Calculated properties

| compound | space group | case | theory | volume [Å³/atom] | observed |
|---|---|---|---|---|---|
| rhombohedral PdSiF6 | R-3m, No. 166 | - | PET-MAD-S 1.6 (machine-learned potential) | 22.7 | - |
| monoclinic CsVOBr4 | C2, No. 5 | - | DFT (r2SCAN) | 32.2 | - |
| cubic Y3ScPt4Sb4 | P-43m, No. 215 | - | DFT (LDA) | 22.0 | - |
| LuNbS2O2 | C2 | - | DFT (r2SCAN) | 16.9 | - |
| monoclinic ordered Si0.5Ge0.5O2 | C2/c, No. 15 | - | DFT (r2SCAN) | 12.4 | - |
| BeCdSe2 | Cm | at 0.5 GPa | DFT-PBEsol | 21.6 | - |
| monoclinic HfTe3 | P2_1/m, No. 11 | - | BEEF-vdW | 30.7 | - |
| tetragonal Fe2Co | I4/mmm, No. 139 | under 4 GPa | DFT-PBEsol | 10.9 | - |
| tetragonal VCuAs | P4/nmm, No. 129 | - | DFT (r2SCAN) | 14.2 | - |
| orthorhombic NiCuAl | Cmcm, No. 63 | - | DFT (r2SCAN) | 11.7 | - |
| tetragonal Ru2Ge3 | P-4c2, No. 116 | under 3 GPa | DFT-PBEsol | 14.8 | Ru2Ge3 (P-4c2) at ambient pressure: volume = 14.76 Å³/atom (diffraction) |
| rhombohedral Ca2Au3Si | R-3m, No. 166 | - | DFT-PBEsol | 19.6 | - |
| trigonal PbSi5C6 | P31m, No. 157 | - | DFT (r2SCAN) | 11.4 | - |
| CdSiP2 | I-42d | - | DFT (LDA) | 20.5 | - |
| cubic Hf2PdAg | Fm-3m, No. 225 | - | hybrid DFT (HSE06) | 19.0 | - |
| hexagonal NbMo3Ru4 | P-6m2, No. 187 | - | hybrid DFT (HSE06) | 14.5 | - |
| rhombohedral YTi3Al8 | R3m, No. 160 | - | DFT (r2SCAN) | 17.0 | - |
| tetragonal NbCu | P4/mmm, No. 123 | - | DFT-PBEsol | 14.5 | - |
| cubic Mg2CdNd | Fm-3m, No. 225 | - | DFT-PBEsol | 23.5 | - |
| trigonal ordered Hg0.125Zn0.875S0.75Te0.25 | P3m1, No. 156 | under biaxial strain of +2% in the (0001) plane | DFT-PBEsol | 22.6 | - |
| ZrTiGe2O8 | Immm | at 5 GPa | DFT (r2SCAN) | 10.3 | - |
| orthorhombic ordered Cd0.25Zn0.75Te0.25S0.75 | Amm2, No. 38 | - | PET-MAD-S 1.6 (machine-learned potential) | 23.2 | - |
| tetragonal ordered In0.25Ga0.75P0.5Sb0.5 | P-4m2, No. 115 | - | DFT (LDA) | 24.9 | - |
| MgZnSSe | P-4m2 | - | PET-OMAD-S (machine-learned potential) | 22.5 | - |
| orthorhombic Sc2HfTe4 | Cmmm, No. 65 | - | DFT (r2SCAN) | 28.1 | - |
| In2NP | P3m1 | -1.5% biaxial strain in the (0001) plane | DFT (r2SCAN) | 19.9 | - |
| KMgCuSe2 | P2/c | at 4 GPa | r²SCAN+SOC | 22.9 | - |
| Au2AgZn | P4/mmm | at 12 GPa | PET-MAD-S 1.6 (machine-learned potential) | 15.2 | - |
| tetragonal CaSnTe2 | P4/mmm, No. 123 | under biaxial strain of -1.5% in the (001) plane | revTPSS | 31.2 | - |
| orthorhombic Ti2PtAl5 | Cmmm, No. 65 | - | rev-vdW-DF2 | 15.3 | - |
| trigonal Cd3Zn3SeTe5 | P3m1, No. 156 | +1% [0001] uniaxial strain | hybrid DFT (HSE06) | 31.3 | - |
| cubic MgLaAuGa | F-43m, No. 216 | - | PET-OMat-S (machine-learned potential) | 23.1 | - |